With DFT-PBEsol, we obtain for ε-TiH2 [I4/mmm] a density of states within about 0.2 eV of the Fermi level of 0.381 states/eV per atom, a Drude plasma energy (mean over directions) of 3.181 eV, a Drude plasma energy (in the basal plane) of 3.115 eV, a Drude plasma energy (along c) of 3.310 eV, a resistivity times mean free path, ρλ (mean over directions) of 15.06 10⁻¹⁶ Ω m² and a resistivity times mean free path, ρλ (in the basal plane) of 15.80 10⁻¹⁶ Ω m².

With DFT-PBEsol, we obtain for rutile-type OsO₂ (P = 7.5 GPa) (remark: doubtful) a mean linear thermal expansion coefficient at 300 K of 1.203 10⁻⁶/K. In the lab, OsO2 (rutile, P42/mnm) at ambient pressure shows a linear thermal expansion coefficient of 0 10⁻⁶/K (along c, 298 K).

Calculations on NaIn₂ intermetallic [Fd-3m, #227] with revPBE+D3(BJ) yield a volume of 27 Å³/atom.

Calculations on lithium iodide (LiI) [Fm-3m, #225] (+0.75% (001) biaxial strain) with DFT-PBEsol (remark: without LO-TO splitting) yield a highest zone-center phonon frequency of 172 cm-1. When LiI (Fm-3m) is measured, the highest zone-centre phonon is 144 cm⁻¹ (film, far-infrared transmission).